SevenNet-0 (machine-learned potential) predicts that Zr3O [R32] has an average volume per atom of 18 Å³ per atom. Measurements on Zr3O (R-3c) find a volume of 17.83 Å³/atom (diffraction).
GFN1-xTB (tight binding) predicts that a 2D form of ordered W0.5Mo0.5S2 (-2% biaxial strain in its plane) has a theoretical minimum direct energy gap of 2.057 eV.
mBJ gives InAlNa2Si4O12 [C2] (+2.4% biaxial strain in the (001) plane) a hole effective mass mh* harmonically averaged over directions of 4.359 m_e.
PBE gives Zr3Ti2O10 [I4/mmm] (at 3 GPa) (remark: doubtful) a hole effective mass mh* harmonically averaged over directions of 0.651 m_e.
PBEsol predicts that Li2MnF6 [P-31c] has an average volume per atom of 10 Å³ per atom. As measured, Li2MnF6 (P-3m1) has a volume of 10.44 Å³/atom (diffraction).
EAM (force field) gives AlCuCo [P3m1] (remark: doubtful: it relaxed to a cell whose proportions differ from the given one's by over 8%) a VRH shear modulus G of 30.16 GPa, an E_Hill of 80.68 GPa, an elastic modulus C11 of 133.7 GPa, an elastic modulus C12 of 60.82 GPa, an elastic modulus C13 of 49.48 GPa and an elastic modulus C33 of 159.0 GPa.
PBE gives BiFe2SbO6 [Cm] (remark: doubtful) a density of electronic states g(E) within roughly 0.2 eV on either side of the Fermi level of 0.118 states/eV per atom and an electron spin polarization in an energy window around EF of -12.63 %.
PET-OMat-S+D3(BJ) (machine-learned potential) gives CuScTe2 [P3m1] (+2% uniaxial strain along [11-20], other dimensions held) (remark: without LO-TO splitting) a highest phonon wavenumber at q = 0 (without LO–TO splitting) of 228 1/cm.
MACE-MPA-0 (machine-learned potential) predicts that ordered Sn0.5Si0.5S2 [F-43m] (remark: without LO-TO splitting) has a highest phonon wavenumber at q = 0 (without LO–TO splitting) of 392 1/cm.
r2SCAN gives a 2D form of WSSe (-1% biaxial strain in its plane) (remark: doubtful) an average electron effective mass of 0.34 m_e.
PET-MAD-S 1.6+D3(BJ) (machine-learned potential) gives Sb2Te3 [Pnma] an enthalpy of formation of -0.1 eV per atom. When Sb2Te3 (R-3m) is measured, the formation enthalpy is -59.05 kJ/mol (powder, 298 K, EMF with glycerol electrolyte).
rev-vdW-DF2 predicts that MoPdTe4 [P-3m1] has a density of electronic states g(E) within roughly 0.2 eV on either side of the Fermi level of 0.653 states/eV per atom.